DFT results

Q: What does PBEsol give for a nanosheet of TiMo2S6?
A: The average nearest-neighbor distance is 2.380 Å, the geometric thickness (center to center of the outermost atoms) is 3.356 Å, the a-axis lattice constant is 3.186 Å, the unit cell dimension b is 16.74 Å and the average of the 6 shortest interatomic distances from the Mo site is 2.423 Å.

Q: What does WC give for a sheet of SnO?
A: The computed electronic band gap is 2.47 eV.

Task: estimate the PET-OMat-S (machine-learned potential) result for Ni3Cu3Al2 (R-3m).
Answer: elastic stiffness coefficient c11 272.7 GPa, elastic stiffness coefficient c12 118.3 GPa, elastic stiffness coefficient c13 84.80 GPa, elastic stiffness coefficient c33 295.5 GPa and elastic stiffness coefficient c44 37.68 GPa

Task: estimate the MACE-MPA-0 (machine-learned potential) result for Li2TaNbO6 (R-3) (+2% biaxial strain in the (10-10) plane).
Answer: energy relative to the unstrained structure 8.188 meV/atom and average in-plane stress (σ_xx + σ_yy)/2 (tensile > 0) 5.859 GPa

Q: What does PBE give for CsCl-type ruthenium monosilicide (Pm-3m)?
A: The mean atomic volume is 12.6 Å³ per atom.

Q: What does r2SCAN give for WMo2N3 (Cm)?
A: The mean atomic volume is 10.0 Å³ per atom.

Task: estimate the PBE+D3(BJ) result for BiSbSeTe2 (R3m).
Answer: formation energy -0.24 eV atom⁻¹

Q: What does MACE-MPA-0 (machine-learned potential) give for IrSnO4 (Cmmm) (+1% (100) biaxial strain)?
A: The mean atomic volume is 12.1 Å³ per atom.

In experiments on unstrained SnO2 (cassiterite, P42/mnm), the static permittivity is 14 (natural mineral grains).
Q: What does PBEsol give for scrutinyite-type stannic oxide (-1% (010) biaxial strain)?
A: The static dielectric constant is 12.7.

Task: estimate the PBE result for La2Au4AgSn (R-3m).
Answer: lowest zone-center optical phonon frequency (negative if imaginary) 40.27 1/cm

Task: estimate the PET-OMat-S+D3(BJ) (machine-learned potential) result for AuAlSe2 (Pmn2_1) (+2.4% strain along [100], no Poisson relaxation).
Answer: energy relative to the unstrained structure 4.303 meV/atom and σ_uniaxial (tensile > 0) 2.451 GPa

In experiments on Ni3Al (Pm-3m) at ambient pressure, the density is 7.5 g/cm³.
Task: estimate the PBEsol result for trinickel aluminide (Fm-3m) (external pressure of 12 GPa).
Answer: a-axis lattice constant 5.499 Å, crystal density 8.112 g/cc and average nearest-neighbor distance 2.381 Å

Measurements on SrO (Fm-3m) find a highest zone-centre phonon of 224 cm⁻¹.
Task: estimate the PBEsol result for NaCl-type strontia (remark: without LO-TO splitting).
Answer: highest optical phonon frequency at Γ 206 1/cm

Task: estimate the PET-OMAD-S (machine-learned potential) result for Co2PF (R-3m) (external pressure of 6 GPa).
Answer: mean atomic volume 9.7 Å³ per atom

Q: What does PBE give for Hf3B2 (P6_3/mmc)?
A: The mean atomic volume is 17.0 Å³ per atom.

Q: What does PET-MAD-S 1.6 (machine-learned potential) give for Au3CuSn4 (P-3m1) (uniaxial [1-100] strain of +1.6%)?
A: The energy relative to the unstrained structure is 0.835 meV/atom and the σ_uniaxial (tensile > 0) is 0.757 GPa.

Task: estimate the PBEsol result for HfZrTiN3 (Imm2).
Answer: mean atomic volume 10.9 Å³ per atom

Q: What does MACE-MPA-0 (machine-learned potential) give for B2 CoAl (Pm-3m) (+2% uniaxial strain along [111]) (remark: without LO-TO splitting)?
A: The highest optical phonon frequency at Γ is 291 1/cm.

Q: What does r2SCAN give for WSSe (P-3m1)?
A: The directionally averaged hole effective mass (harmonic mean) is 0.879 m_0.

Q: What does PBEsol give for Cs2CdZnO3 (Pc) (+1% biaxial strain in the (100) plane)?
A: The longest Cs bond length in the first coordination shell is 3.094 Å and the ε_⊥ (normal to the (100) plane) is -0.897 %.

As measured, HfMo2 (Fd-3m) has a volume of 18.13 Å³/atom (diffraction).
Q: What does PBE give for HfMo2 (Fd-3m)?
A: The mean atomic volume is 18.1 Å³ per atom.

Q: What does PBEsol0 give for Cd2MgWO6 (I4/m) (on the lattice of Sr2MgWO6)?
A: The computed electronic band gap is 3.32 eV.

Q: What does MS2 give for a nanosheet of chromium trichloride (isotropic in-plane strain of -1.5%)?
A: The electron affinity is 4.27 eV.

In the lab, InSb (F-43m) shows a volume of 34.12 Å³/atom (diffraction).
Task: estimate the PET-OMat-S (machine-learned potential) result for indium(III) antimonide (Immm).
Answer: mean atomic volume 28.2 Å³ per atom